orthorhombic CuLaO<sub>3</sub> in Pnma / r2SCAN meta-GGA / volume: 12.6 Å³/atom [lab value: CuLaO3 (P4/mmm): volume 11.59 Å³/atom (diffraction)]
triclinic KP<sub>8</sub> in P-1 / r2SCAN+rVV10 / volume: 26.6 Å³/atom
orthorhombic Tl<sub>2</sub>PO<sub>3</sub> in Pbca / r2SCAN+rVV10 / volume: 17.9 Å³/atom
UGeV2O10 in C2/c / r2SCAN meta-GGA / volume: 11.8 Å³/atom